Calculated properties

formula	space group	system	theory	remark	result	expt.
NiCrTe4	C2/m	-	DFT-r2SCAN	-	formation energy -0.3 eV/atom	-
MgV2Mo2S8	Imm2	-	DFT-r2SCAN	-	formation energy -1.1 eV/atom	-
Zn4Sn2O7(O3)	Imm2	-	DFT-r2SCAN	-	calculated band gap 1.2 eV	-
monoclinic Y2MoO6	-	-	Meep, on r2SCAN+U with the gap of HSE06	-	wire-grid extinction ratio at 193 nm 20.7 dB; wire-grid transmittance at 193 nm 37 %	-
Mg2ZnS3	Cc	-	r2SCAN+rVV10	-	lattice thermal conductivity along a at 300 K by the Boltzmann equation in r2SCAN 13.42 W/(m K); lattice thermal conductivity along b at 300 K by the Boltzmann equation in r2SCAN 11.56 W/(m K); lattice thermal conductivity along c at 300 K by the Boltzmann equation in r2SCAN 13.57 W/(m K); free path beyond which half of the heat is carried at 300 K by the Boltzmann equation in r2SCAN 111.8 nm; mean lattice thermal conductivity with one isotope of each element at 300 K by the Boltzmann equation in r2SCAN 13.21 W/(m K); share of the heat-carrying phonons' scattering that is by four-phonon collisions at 300 K by the Boltzmann equation in r2SCAN 8.2 %	-
Zr4Al5	I4/mmm	-	DFT-r2SCAN	-	net magnetic moment 0.0 μB/atom	-
Sc4Hf3O12	P-1	-	DFT-r2SCAN	-	formation energy -3.8 eV/atom	-
Pt2Si	I4/mmm	-	DFT-PBEsol	-	calculated band gap 0.0 eV	-
MgTi2O5	Cmcm	-	a learned potential, at 300 K with vibrations, on a structure that the potential relaxed and DFT didn't	-	volume at 300 K with vibrations by a learned potential 11.36 Å³ per atom	volume = 11.37 Å³/atom (diffraction)
Si2Se	Cmcm	temperature: 300, mass of: Se, mass: 200.6	Boltzmann equation in r2SCAN+rVV10, with Se's mass set to 200.6	without scattering by electrons	mean lattice thermal conductivity at 300 K by the Boltzmann equation in r2SCAN, with one element's mass changed 14.64 W/(m K); lattice thermal conductivity in its best direction at 300 K by the Boltzmann equation in r2SCAN, with one element's mass changed 22.55 W/(m K); lattice thermal conductivity in its worst direction at 300 K by the Boltzmann equation in r2SCAN, with one element's mass changed 1.27 W/(m K); ratio of the best direction's lattice thermal conductivity to the worst's at 300 K by the Boltzmann equation in r2SCAN, with one element's mass changed 17.81; mean lattice thermal conductivity with one isotope of each element at 300 K by the Boltzmann equation in r2SCAN, with one element's mass changed 16.39 W/(m K); lattice thermal conductivity along a at 300 K by the Boltzmann equation in r2SCAN, with one element's mass changed 20.10 W/(m K)	-
β-Sr2SiO4	P21/c	-	Boltzmann equation in r2SCAN	-	share of the lattice thermal conductivity that is tunnelling between modes at 300 K by the Boltzmann equation in r2SCAN 24.00 %; ratio of the best direction's lattice thermal conductivity to the worst's at 300 K by the Boltzmann equation in r2SCAN 1.54; lattice thermal conductivity in its worst direction at 300 K by the Boltzmann equation in r2SCAN 1.48 W/(m K); mean width of the phonons, as a share of their frequency, in r2SCAN at 300 K 3.2 %; mean lattice thermal conductivity at 300 K by the Boltzmann equation in r2SCAN 1.81 W/(m K)	-
normal spinel MgAl2O4	-	-	DFT-r2SCAN	-	density 3.58 g/cm³; energy above competing phases -41 meV/atom; cohesive energy 6.15 eV/atom	density = 3.582 g/cm³ (spinel, 299 K, X-ray cell volume), cohesive energy = 6.101 eV per atom
ScTi2O5	C2/c	-	DFT-r2SCAN	-	density 4.12 g/cm³; energy above competing phases 17 meV/atom; cohesive energy 6.88 eV/atom; states at Fermi level 0.19 per eV per atom	-
NaAuSb	F-43m	-	the Boltzmann equation for a metal (r2SCAN, scaled by Ziman's formula, with PBEsol's spin-orbit correction)	-	phonon-limited resistivity at 77 K by Ziman's formula in r2SCAN, with any correction for spin-orbit coupling 5.20 μΩ cm	-
DyCuGe	P63mc	-	DFT-r2SCAN	-	bulk modulus 92 GPa	-
Ba2InSbSe5	Cmc21	-	r2SCAN+rVV10 with independent particles and HSE06's gap	-	spread of the onset of absorption between polarisations 0.22 eV; electronic permittivity by independent particles 7.81; limiting solar efficiency of a film 500 nm thick 12.3 %; absorption coefficient at 589 nm 0.48 per μm	-
Li2HgSiTe4	I-42m	-	AMSET without the carriers' screening of phonons (r2SCAN's bands fitted to HSE06's, with spin-orbit coupling)	-	share of polar phonons in the pure crystal's scattering of holes at 600 K 95 %; ratio of the best axis's peak power factor with holes at 600 K by AMSET to the worst axis's at that doping 1.1; peak power factor with holes at 600 K by AMSET along the best axis 7.4 μW/(cm K²); conductivity with 10¹⁹ holes per cm³ at 600 K by AMSET 14 S/cm; mobility with 10¹⁹ holes per cm³ at 600 K by AMSET 9 cm²/(V s)	-
AgZn2GaSe4	I-42m	(102) surface	r2SCAN+rVV10	-	surface energy 0.5 J/m2	-
ordered Mg0.2Cd0.8S	I-4	-	r2SCAN+rVV10	-	lattice thermal conductivity in its best direction at 300 K by the Boltzmann equation in r2SCAN 7.26 W/(m K); rise in the lattice thermal conductivity in r2SCAN with dispersion forces at 300 K with one isotope of each element 2.08 %	-
PbAl2S4	I422	-	DD-RSH-CAM with spin-orbit coupling	-	calculated excess of the least direct gap over the band gap by DD-RSH-CAM 0.19 eV	-
Sc3RuB7	Cmcm	-	DFT-r2SCAN	-	product of λ and the phonons' mean square energy in r2SCAN 916 meV²; logarithmic mean energy of the phonons that couple in r2SCAN 44.7 meV	-
Ba3SrO4	Pm-3m	-	DFT-r2SCAN	-	volume 20 Å³/atom	-
Cu5Ge	R32	-	DFT-r2SCAN	-	mean ε2 of the transitions between bands from 800 to 2500 nm 60.4; mean absorption of a small sphere in water from 700 to 1350 nm 2.5 μm² per μm³; mean absorption of a small sphere in water from 400 to 700 nm 19.8 μm² per μm³	-
MgAl2SiN4	Pmn21	-	DFT-HSE06	-	calculated least direct gap 5.81 eV; density 3.22 g/cm³; energy above competing phases 4 meV/atom	-
GdVO4	I41/amd	(100) surface	DFT-r2SCAN	-	ionization energy 7.5 eV	-
KGdCuO3	C2/m	-	r2SCAN+U	-	shear modulus 50 GPa; Young's modulus 125 GPa	-
NiVO3	P-1	-	r2SCAN+U, with HSE06's ε∞	-	static dielectric constant 17	-
Y3CTe(011) slab	Cmcm	-	DFT-r2SCAN	-	work function 3.0 eV	-
B3 ZnO	-	-	r2SCAN's bands fitted to HSE06's (with spin-orbit coupling)	-	band gap of the bands used, in HSE06 with spin-orbit coupling 2.36 eV	-
ZrNbSi	Pnma	(103) surface	DFT-r2SCAN	-	work function 4.0 eV	-
antifluorite Mg2Si	-	-	QSGW with the vertex	-	band gap by QSGW with the vertex 0.75 eV; least direct gap by QSGW with the vertex 2.46 eV	band gap = 0.77 eV (antifluorite, 0 K), smallest direct gap = 2.1 eV (fluorite, Γ15 to Γ1 transition, from optical spectra)
B-Ta2O5	-	-	r2SCAN with independent particles and HSE06's gap, at 589 nm	-	birefringence at 589 nm, if that lies below the direct gap 0.152; refractive index at 589 nm, if that lies below the direct gap 2.24	-